First-principles data

Task: estimate the DFT (PBEsol) result for Al$_4$PAsBiSb [Pm].
Answer: mean atomic volume 26 Å^3/atom

Q: What does HSE12s give for ThCr2Si2-type BaPd$_2$As$_2$?
A: The mean atomic volume is 21 Å^3/atom.

Task: estimate the DFT-LDA result for CrPS$_3$ [C2/m].
Answer: mean atomic volume 17 Å^3/atom

Q: What does HSE06 hybrid DFT give for TiPdGe [P-62m] (+2.4% uniaxial strain along [0001])?
A: The mean atomic volume is 16 Å^3/atom.
As measured, unstrained TiPdGe (P-62m) has a volume of 15.52 Å³/atom (293 K, diffraction).

Q: What does r2SCAN meta-GGA give for MgY$_2$ [I4/mmm] (+2.25% (100) biaxial strain)?
A: The mean atomic volume is 30 Å^3/atom.

Task: estimate the rev-vdW-DF2 result for Hf3PtSe8 [P-3m1] (-3% biaxial strain in the (0001) plane).
Answer: mean atomic volume 23 Å^3/atom

Q: What does HSEsol give for SrAu4Sb4 [I4/m]?
A: The mean atomic volume is 27 Å^3/atom.

Q: What does r2SCAN meta-GGA give for Ge4Si3C [R3m] (-1.5% biaxial strain in the (11-20) plane)?
A: The mean atomic volume is 19 Å^3/atom.

Task: estimate the r2SCAN meta-GGA result for indium(III) antimonide (InSb) [Cmcm] (-1% (010) biaxial strain).
Answer: mean atomic volume 28 Å^3/atom
Experiment gives unstrained InSb (F-43m) a volume of 34.12 Å³/atom (diffraction).

Task: estimate the r2SCAN meta-GGA result for Ni$_3$AgSb$_2$Bi [Cm] (uniaxially strained by -1.5% along [001]).
Answer: mean atomic volume 18 Å^3/atom

Task: estimate the r2SCAN meta-GGA result for In7GaAs4Bi4 [Pm].
Answer: mean atomic volume 33 Å^3/atom

Task: estimate the r²SCAN+D3(BJ) result for C$_{52}$H$_{46}$O$_4$ [P$\bar{1}$] (under an applied pressure of 3 GPa).
Answer: mean atomic volume 8 Å^3/atom
In the lab, C52H46O4 (P-1) at ambient pressure shows a volume of 9.51 Å³/atom (100 K, diffraction).

Task: estimate the rev-vdW-DF2 result for TaB$_2$F$_8$ [C2/m].
Answer: mean atomic volume 14 Å^3/atom

Q: What does DFT (PBEsol) give for Mg$_2$PbS$_3$ [P$\bar{3}$m1]?
A: The mean atomic volume is 20 Å^3/atom.

Q: What does rev-vdW-DF2 give for ordered PtS$_{1.6}$Se$_{0.4}$ [P$\bar{3}$m1] (under an applied pressure of 2 GPa)?
A: The mean atomic volume is 18 Å^3/atom.

Q: What does HSE06 hybrid DFT give for K$_2$AuCuSe$_2$ [C2/m] (+1.5% (010) biaxial strain)?
A: The mean atomic volume is 33 Å^3/atom.

Task: estimate the GFN1-xTB (tight binding) result for NbMoWReSe8 [Pmm2] (+0.75% biaxial strain in the (010) plane).
Answer: mean atomic volume 19 Å^3/atom

Task: estimate the PET-OMAD-S (machine-learned potential) result for Pd$_5$AuBi$_4$ [Immm].
Answer: mean atomic volume 21 Å^3/atom

Q: What does r²SCAN+D4+SOC give for BiAsTe$_3$ [C2/m]?
A: The mean atomic volume is 32 Å^3/atom.

Q: What does DFT (PBEsol) give for Ag$_2$Te$_2$S [C2/m] (uniaxially strained by +3% along [010])?
A: The mean atomic volume is 26 Å^3/atom.

Q: What does r2SCAN meta-GGA give for Cr$_3$Pd [Pm$\bar{3}$n]?
A: The mean atomic volume is 12 Å^3/atom.

Q: What does r2SCAN meta-GGA give for YCoGa$_5$ [P4/mmm]?
A: The mean atomic volume is 17 Å^3/atom.

Task: estimate the HSE06 hybrid DFT result for Cu$_2$CdSiSe$_2$Te$_2$ [C2].
Answer: mean atomic volume 25 Å^3/atom

Task: estimate the EAM (force field) result for MoCo2Ni [I-4m2].
Answer: mean atomic volume 12 Å^3/atom